Computed values

LAK run on HfTi (P4/mmm) finished: volume per atom = 21 Å³/atom
AM05 run on B2 IrAl (Pm-3m), at 6 GPa finished: volume per atom = 13 Å³/atom
PBEsol run on D022 niobium trialuminide (I4/mmm), at 15 GPa finished: volume per atom = 14 Å³/atom
PBE run on antifluorite lithium telluride finished: volume per atom = 23 Å³/atom [measured: volume 22.93 Å³/atom (diffraction)]
PET-OMAD-S (machine-learned potential) run on anatase titania, at 7.5 GPa finished: volume per atom = 11 Å³/atom [measured: TiO2 (I41/amd) at ambient pressure: volume 11.37 Å³/atom (298 K, diffraction)]
LDA run on LiZnGe (P6_3mc) finished: volume per atom = 15 Å³/atom [measured: LiZnGe (P-6m2): volume 16.49 Å³/atom (diffraction)]
PET-OMAD-S (machine-learned potential) run on B1 zirconium monocarbide, +1.5% biaxial strain in the (001) plane finished: volume per atom = 13 Å³/atom [measured: unstrained ZrC (Fm-3m): volume 12.98 Å³/atom (298 K, diffraction)]
LDA run on MgSb2 (I4/mcm) finished: volume per atom = 24 Å³/atom
PBEsol run on Mo3W (Fm-3m) finished: volume per atom = 15 Å³/atom
PET-OMAD-S (machine-learned potential) run on LiIr (P-6m2) finished: volume per atom = 13 Å³/atom [measured: volume 13.36 Å³/atom (diffraction)]
PBEsol run on D03 tricopper antimonide finished: volume per atom = 14 Å³/atom
PBEsol run on NiAs-type nickel antimonide, -1.5% uniaxial strain along [0001] finished: volume per atom = 17 Å³/atom [measured: unstrained NiSb (P63/mmc): volume 17.28 Å³/atom (diffraction)]
PBE+D3(BJ) run on zinc-blende aluminium phosphide (F-43m) finished: volume per atom = 20 Å³/atom
PBEsol run on layered LiRhO2 (R-3m) finished: volume per atom = 9 Å³/atom
LDA run on SrCd2Ge2 (I4/mmm) finished: volume per atom = 22 Å³/atom [measured: volume 24.18 Å³/atom (diffraction)]
PBEsol run on In2AlP2As (P3m1) finished: volume per atom = 24 Å³/atom
PET-OMat-S (machine-learned potential) run on TiNiSi (F-43m), -1.2% uniaxial strain along [001] finished: volume per atom = 14 Å³/atom [measured: unstrained TiNiSi (Pnma): volume 13.19 Å³/atom (diffraction)]
MACE-MPA-0 (machine-learned potential) run on B2 TaMo finished: volume per atom = 17 Å³/atom
PET-OMAD-S (machine-learned potential) run on Mg4Ag3AuSb4 (P-43m) finished: volume per atom = 23 Å³/atom
PBE run on hcp magnesium metal finished: volume per atom = 24 Å³/atom [measured: volume 23.24 Å³/atom (diffraction)]
rigid-ion Morse (force field) run on magnesium metagermanate ilmenite finished: volume per atom = 10 Å³/atom [measured: volume 9.67 Å³/atom (diffraction)]
EAM (force field) run on tetra-auricupride (AuCu), +1.5% biaxial strain in the (001) plane finished: volume per atom = 14 Å³/atom [measured: unstrained AuCu (P4/mmm): volume 14.39 Å³/atom (diffraction)]
rVV10 run on AlAs (aluminum arsenide), at 1.5 GPa finished: volume per atom = 23 Å³/atom [measured: AlAs (F-43m) at ambient pressure: volume 22.67 Å³/atom (diffraction)]
RPBE run on InAlPAs (Pmm2), -1.5% biaxial strain in the (001) plane finished: volume per atom = 25 Å³/atom
r2SCAN+D3(BJ) run on LiF (lithium fluoride), at 15 GPa finished: volume per atom = 7 Å³/atom [measured: LiF (Fm-3m) at ambient pressure: volume 8.17 Å³/atom (diffraction)]
WC run on LaNi2B2C (lanthanum nickel borocarbide) (I4/mmm) finished: volume per atom = 11 Å³/atom
PBE run on B1 lead(II) sulfide finished: volume per atom = 27 Å³/atom [measured: volume 25.86 Å³/atom (120 K, diffraction)]
PBE run on rock-salt strontium sulphide finished: volume per atom = 28 Å³/atom [measured: volume 27.27 Å³/atom (diffraction)]
PET-OMAD-S (machine-learned potential) run on HgAl2S4 (I-4) finished: volume per atom = 22 Å³/atom [measured: volume 22.07 Å³/atom (diffraction)]
PBEsol run on BaGeF6 (R-3m) finished: volume per atom = 14 Å³/atom [measured: volume 13.63 Å³/atom (diffraction)]
LAK run on tetragonal rutile stannic oxide, at 8 GPa finished: volume per atom = 12 Å³/atom [measured: SnO2 (P42/mnm) at ambient pressure: volume 11.92 Å³/atom (diffraction)]
PET-OMat-S (machine-learned potential) run on 2H-CuGaO2 (P63/mmc) finished: volume per atom = 11 Å³/atom [measured: CuGaO2 (R-3m): volume 11.32 Å³/atom (diffraction)]